Calculated properties

With PBE+D3, we obtain for the (0001) GaAlO3 surface (R-3, #148) (thickness t = 13.4 Å) (remark: doubtful: it includes the strain energy of another functional's geometry) a surface energy σ of 1.7 J/m².
Calculations on an ultrathin sheet of BiSbSe2Te (R3m, #160) (2 layers thick) with HSE06@PBE yield a theoretical energy gap of 0.9 eV. When bulk BiSbSe2Te (tetradymite solid solution, R-3m) is measured, the band gap is 0.3 eV (77 K, scanning tunneling spectroscopy).
With DFT (PBEsol), we obtain for the (0001) InCu3O2 surface (R-3m, #166) (thickness t = 9.8 Å) a mean density of states in a window of roughly ±0.2 eV centred on EF of 0.054 states/eV per atom.
Calculations on the (11-20) surface of SiGe (P3m1) (6.0 Å film, hydrogen-capped) with r2SCAN+SOC yield an ionization potential (IP) of 4.9 eV.
With DFT (PBE), we obtain for Y4Sc2AlInN8 (P1) a cell volume per atom of 13 Å3/atom.
With DFT (PBEsol), we obtain for a substitutional P impurity at the N site in Zr2CN (R-3m, #166) (1 of 7 replaced) a substitution energy of 2.7 eV.
With DFT (PBE), we obtain for a neutral Be vacancy defect in Be4TeO7 (F-43m, #216) (48 atoms per supercell) a total magnetic moment per cell of 2 μB and a highest spin magnetic moment among all atomic sites of 0.238 μB.
Calculations on neutral H in an interstitial position in Al2Ni (P-3m1, #164) (supercell size: 27 atoms, chemical potential limit: Ni-rich) with DFT (LDA) (remark: doubtful: it includes the strain energy of another functional's geometry) yield an E_f of -0.2 eV.